Simulation summary

Calculations on FeZn5O6 (space group Cm) with GGA-PBE yield a density of 5.338 g/cm³, a mean distance to the nearest neighbour of 1.992 Å, a lattice constant a of 12.04 Å, a lattice constant b of 3.279 Å, a lattice constant c of 7.825 Å and a β of the conventional cell of 105.3 °.
Calculations on Li2TaNbSe6 (space group R3) with GGA-PBE yield a density of 5.673 g/cm³, a mean distance to the nearest neighbour of 2.516 Å, a lattice constant a of 6.632 Å, a lattice constant c of 17.56 Å and a mean distance from the Se site to its 4 nearest neighbours of 2.648 Å.
With GGA-PBE, we obtain for La2ScFeO6 (space group P4/mmm) a density of 6.319 g/cm³, a mean distance to the nearest neighbour of 2.105 Å, a lattice constant a of 3.986 Å, a lattice constant c of 7.849 Å and a mean distance from the Fe site to its 6 nearest neighbours of 1.951 Å.
With GGA-PBE, we obtain for SrPbHf2O6 (space group Pmm2) a density of 8.634 g/cm³, a mean distance to the nearest neighbour of 2.168 Å, a lattice constant a of 4.141 Å, a lattice constant b of 8.300 Å, a lattice constant c of 4.185 Å and a mean distance from the Hf site to its 6 nearest neighbours of 2.086 Å.
With GGA-PBEsol, we obtain for Y2CuO4 (space group I4/mmm) a density of 5.997 g/cm³, a mean distance to the nearest neighbour of 2.092 Å, a lattice constant a of 3.826 Å, a lattice constant c of 11.55 Å and a mean distance from the Y site to its 4 nearest neighbours of 2.226 Å. In the lab, it shows a = 3.86, c = 11.72 Å (powder, X-ray diffraction).
With GGA-PBEsol, we obtain for CoCu2 (space group I4/mmm) a density of 9.362 g/cm³, a mean distance to the nearest neighbour of 2.449 Å, a lattice constant a of 2.449 Å, a lattice constant c of 11.01 Å and a mean distance from the Co site to its 12 nearest neighbours of 2.492 Å.
With GGA-PBEsol, we obtain for CdZrO2Se (space group P4/mmm) a density of 5.794 g/cm³, a mean distance to the nearest neighbour of 2.331 Å, a lattice constant a of 4.013 Å, a lattice constant c of 5.598 Å and a mean distance from the Zr site to its 4 nearest neighbours of 2.007 Å.
Calculations on MoReC2Se2 (space group P2/m) with LDA yield a density of 8.630 g/cm³, a mean distance to the nearest neighbour of 2.159 Å, a lattice constant a of 5.153 Å, a lattice constant b of 3.058 Å, a lattice constant c of 5.861 Å and a β of the conventional cell of 104.8 °.
With GGA-PBEsol, we obtain for 4H diamond (C) a density of 3.543 g/cm³, a mean distance to the nearest neighbour of 1.537 Å, a lattice constant a of 2.507 Å, a lattice constant c of 8.271 Å and a mean distance from the C site to its 4 nearest neighbours of 1.541 Å. Experiment gives C (phase not stated) a density of 3.5 g/cm³ (293 K, higher of two allotrope values).
Calculations on rutile WO2 with GGA-PBE yield a density of 10.58 g/cm³, a mean distance to the nearest neighbour of 1.984 Å, a lattice constant a of 5.006 Å, a lattice constant c of 2.704 Å and a mean distance from the W site to its 6 nearest neighbours of 2.035 Å. In experiments on WO2 (P21/c), the density is 10.8 g/cm³.
With GGA-PBEsol, we obtain for Sn5Bi3 (space group R3m) a density of 8.561 g/cm³, a mean distance to the nearest neighbour of 3.112 Å, a lattice constant a of 8.739 Å, a lattice constant c of 10.74 Å and a mean distance from the Sn site to its first shell of neighbours of 3.128 Å.
With r²SCAN, we obtain for Mo3ZrNb2N6 (space group P3m1) a density of 8.439 g/cm³, a mean distance to the nearest neighbour of 2.178 Å, a lattice constant a of 3.122 Å, a lattice constant c of 15.13 Å and a mean distance from the Mo site to its 6 nearest neighbours of 2.197 Å.